Calculated properties

According to CHGNet 0.3.0 (machine-learned potential), PbSSeSn (R3m) (uniaxial strain ε = +1.6% along [1-100]) has a volume of 27.5 Å³/atom.
According to HSE06 hybrid DFT, GeLaNO2 (Imma) has a volume of 11.4 Å³/atom.
According to DFT (PBEsol), S2Se2SnTi (C2) has a volume of 26.9 Å³/atom.
At the r2SCAN+rVV10 level, NbRbSe4Tl2 (I-42m) (pressurized to 3 GPa) shows a volume of 28.6 Å³/atom.
According to PET-MAD-S 1.6 (machine-learned potential), AlAsBi2Ga3P (Pmm2) has a volume of 26.5 Å³/atom.
According to PET-OMat-S (machine-learned potential), Ca2Mg4PdPt3 (Amm2) has a volume of 21.1 Å³/atom.
At the MS0 level, NbCo3 (Fmmm) shows a volume of 12.4 Å³/atom.
According to vdW-DF-C09, Al3AsInSb3 (P3m1) has a volume of 29.4 Å³/atom.
According to r2SCAN+SOC, FIRb (I4/mmm) has a volume of 30.5 Å³/atom.
At the MS0 level, C5Si4Ti (I-4) shows a volume of 10.9 Å³/atom.
At the DFT (PBEsol) level, beta-tin (I41/amd) shows a volume of 26.9 Å³/atom. As measured, it has a volume of 27.06 Å³/atom (298 K, diffraction).
At the r2SCAN+D4 level, Br5CaITh (P1) shows a volume of 37.8 Å³/atom.